Computed values

LaTi$_{3}$ [Cmmm], on the lattice of LaSc3
functional: DFT (PBEsol)
near-Fermi-level density of states (DOS, window half-width ≈ 0.2 eV): 2.242 states/eV per atom
mean Fermi velocity ⟨v$_{F}$⟩: 2.012 10⁵ m/s
spin polarization near E$_{F}$: -0.44 %
maximum site-projected spin moment: 0.476 Bohr magnetons
unscreened plasma energy averaged over polarisation directions: 3.502 eV
orientation-averaged ρλ product: 9.922 10⁻¹⁶ Ω m²

LaRh2Zn3 [P6/mmm], +2% uniaxial strain along [1-100], other dimensions held
functional: DFT (r2SCAN)
near-Fermi-level density of states (DOS, window half-width ≈ 0.2 eV): 0.480 states/eV per atom
E$_{strained}$ − E$_{unstrained}$: 2.925 meV per atom
uniaxial stress σ (positive in tension): 2.682 GPa

IrCuAl2 [Fm-3m]
functional: HISS
near-Fermi-level density of states (DOS, window half-width ≈ 0.2 eV): 0.279 states/eV per atom
mean Fermi velocity ⟨v$_{F}$⟩: 10.52 10⁵ m/s
modulus of rigidity (Hill average): 61.93 GPa
Hill Young's modulus E$_{H}$: 167.5 GPa
second-order elastic constant C$_{11}$: 219.6 GPa
second-order elastic constant C$_{12}$: 174.1 GPa

UCdNAs [R$\bar{3}$m]
functional: DFT (r2SCAN)
near-Fermi-level density of states (DOS, window half-width ≈ 0.2 eV): 0.660 states/eV per atom
spin polarization near E$_{F}$: 51.87 %
maximum site-projected spin moment: 1.497 Bohr magnetons

Nb$_{5}$Hf [C2/m], -1.5% uniaxial strain along [100], other dimensions held
functional: HSE12s+SOC
near-Fermi-level density of states (DOS, window half-width ≈ 0.2 eV): 1.147 states/eV per atom
E$_{strained}$ − E$_{unstrained}$: 2.829 meV per atom
uniaxial stress σ (positive in tension): -3.519 GPa

LaHg$_{3}$Al [I4mm], +1% biaxial strain in the (001) plane
functional: hybrid DFT (HSE06)
near-Fermi-level density of states (DOS, window half-width ≈ 0.2 eV): 0.335 states/eV per atom

Zr2CoSi2 [C2/m], -3% uniaxial strain along [100], other dimensions held
functional: DFT (PBEsol)
near-Fermi-level density of states (DOS, window half-width ≈ 0.2 eV): 0.653 states/eV per atom
E$_{strained}$ − E$_{unstrained}$: 13.01 meV per atom
uniaxial stress σ (positive in tension): -9.294 GPa

Pt
functional: AM05
near-Fermi-level density of states (DOS, window half-width ≈ 0.2 eV): 1.778 states/eV per atom
mean Fermi velocity ⟨v$_{F}$⟩: 4.343 10⁵ m/s
unscreened plasma energy averaged over polarisation directions: 8.969 eV
orientation-averaged ρλ product: 3.403 10⁻¹⁶ Ω m²
expt.: plasma energy 5.15 eV (Drude fit by eye to infrared optical constants)

Sc$_{2}$Si$_{3}$ [Imm2], on the lattice of Y2Si3
functional: hybrid DFT (HSE06)
near-Fermi-level density of states (DOS, window half-width ≈ 0.2 eV): 0.317 states/eV per atom

Zr$_{6}$WPt [I4/mmm]
functional: DFT (PBEsol)
near-Fermi-level density of states (DOS, window half-width ≈ 0.2 eV): 1.091 states/eV per atom

VNiIrPt [Pmmm]
functional: MS-B86bl
near-Fermi-level density of states (DOS, window half-width ≈ 0.2 eV): 0.861 states/eV per atom
mean Fermi velocity ⟨v$_{F}$⟩: 3.165 10⁵ m/s
spin polarization near E$_{F}$: 18.40 %
maximum site-projected spin moment: 0.777 Bohr magnetons

CoTeI [Pmmn]
functional: SCAN
near-Fermi-level density of states (DOS, window half-width ≈ 0.2 eV): 0.311 states/eV per atom

ZrInSeS [R3m]
functional: r2SCAN+SOC
near-Fermi-level density of states (DOS, window half-width ≈ 0.2 eV): 0.467 states/eV per atom
mean Fermi velocity ⟨v$_{F}$⟩: 4.635 10⁵ m/s

bct In
functional: PBEsol+D3
near-Fermi-level density of states (DOS, window half-width ≈ 0.2 eV): 0.410 states/eV per atom
mean Fermi velocity ⟨v$_{F}$⟩: 16.07 10⁵ m/s

Pt$_{5}$InP [P4/mmm]
functional: N12-SX
near-Fermi-level density of states (DOS, window half-width ≈ 0.2 eV): 0.134 states/eV per atom

SrYPt$_{2}$ [Amm2]
functional: BLYP
near-Fermi-level density of states (DOS, window half-width ≈ 0.2 eV): 0.487 states/eV per atom
mean Fermi velocity ⟨v$_{F}$⟩: 4.861 10⁵ m/s

NiCu3 [Pm-3m]
functional: DFT (LDA)
near-Fermi-level density of states (DOS, window half-width ≈ 0.2 eV): 0.494 states/eV per atom
mean Fermi velocity ⟨v$_{F}$⟩: 4.626 10⁵ m/s

La2CP3 [Imm2], on the lattice of La2B3C
functional: DFT (PBEsol)
near-Fermi-level density of states (DOS, window half-width ≈ 0.2 eV): 0.408 states/eV per atom

Y$_{2}$ZrAg$_{3}$ [P$\bar{3}$m1]
functional: N12
near-Fermi-level density of states (DOS, window half-width ≈ 0.2 eV): 1.254 states/eV per atom

Sc$_{3}$Cu$_{3}$SiGe$_{2}$ [P$\bar{6}$2m]
functional: optPBE-vdW
near-Fermi-level density of states (DOS, window half-width ≈ 0.2 eV): 0.175 states/eV per atom

A15 V$_{3}$Pd
functional: hybrid DFT (HSE06)
near-Fermi-level density of states (DOS, window half-width ≈ 0.2 eV): 1.131 states/eV per atom

Rh$_{2}$CuSi [P4/mmm]
functional: DFT (r2SCAN)
near-Fermi-level density of states (DOS, window half-width ≈ 0.2 eV): 0.386 states/eV per atom
mean Fermi velocity ⟨v$_{F}$⟩: 4.900 10⁵ m/s
unscreened plasma energy averaged over polarisation directions: 5.149 eV
Drude ħω_p (ab-plane component): 5.350 eV
Drude ħω_p (c-axis component): 4.722 eV
orientation-averaged ρλ product: 12.15 10⁻¹⁶ Ω m²

BaAgZn$_{2}$ [R$\bar{3}$m]
functional: HISS+SOC
near-Fermi-level density of states (DOS, window half-width ≈ 0.2 eV): 0.471 states/eV per atom
mean Fermi velocity ⟨v$_{F}$⟩: 6.917 10⁵ m/s

HfRh$_{6}$Ga [P4/mmm]
functional: WC
near-Fermi-level density of states (DOS, window half-width ≈ 0.2 eV): 0.843 states/eV per atom